Simulation summary

AuCdGe8 [No. 65] by RPBE (remark: doubtful) => DOS within ~0.2 eV of EF 0.406 states/eV per atom
Fe5Co4Pd [No. 123], +1% (001) biaxial strain by vdW-DF-C09 (remark: doubtful: the k-mesh, or the interpolation on it, may be too coarse) => DOS within ~0.2 eV of EF 0.748 states/eV per atom, DOS spin polarization near EF -59.02 %
LaPt5 [No. 191], -1.5% (0001) biaxial strain by PBE (remark: doubtful) => DOS within ~0.2 eV of EF 0.615 states/eV per atom
Ti3MoN2 [No. 44], -1% (100) biaxial strain by r²SCAN (remark: doubtful: the average over energy may be far from the value at the Fermi level itself, and can even change the other way) => DOS within ~0.2 eV of EF 0.622 states/eV per atom
Pd [No. 225] by revTPSS => DOS within ~0.2 eV of EF 2.093 states/eV per atom, mean carrier speed at the Fermi energy 2.956 10⁵ m/s, G_VRH 55.00 GPa, VRH Young's modulus 151.6 GPa, elastic constant C11 246.9 GPa, elastic constant C12 187.9 GPa; vs measured: shear modulus = 44 GPa (ultrasonic pulse-echo overlap), Young's modulus = 117 GPa (cold worked), C11 = 222.13 GPa (single crystal, 293 K, ultrasonic), C12 = 176 GPa (cubic, single crystal)
CuIrNiAl [R3m] by r²SCAN => DOS within ~0.2 eV of EF 0.695 states/eV per atom
Mn [No. 229] by PBE (remark: not the ground state) => DOS within ~0.2 eV of EF 2.055 states/eV per atom, mean carrier speed at the Fermi energy 2.605 10⁵ m/s, DOS spin polarization near EF 53.41 %, G_VRH 57.53 GPa, elastic constant C12 238.9 GPa, elastic constant C44 141.7 GPa; vs measured: Mn (α, complex cubic, I-43m): shear modulus = 77.6 GPa
rutile PtO2 [No. 136] by vdW-DF => DOS within ~0.2 eV of EF 0.617 states/eV per atom
beta-tin-type InSb by PBEsol => DOS within ~0.2 eV of EF 0.401 states/eV per atom, mean carrier speed at the Fermi energy 12.17 10⁵ m/s
WP2 [No. 139], at the lattice parameters of WAs2 by r²SCAN+D3(BJ) => DOS within ~0.2 eV of EF 0.719 states/eV per atom, mean carrier speed at the Fermi energy 5.090 10⁵ m/s
ScP2S4Cl [No. 123] by r²SCAN => DOS within ~0.2 eV of EF 0.259 states/eV per atom
TiMoCo4 [F-43m], +1.5% uniaxial strain along [111] by optB88-vdW => DOS within ~0.2 eV of EF 1.766 states/eV per atom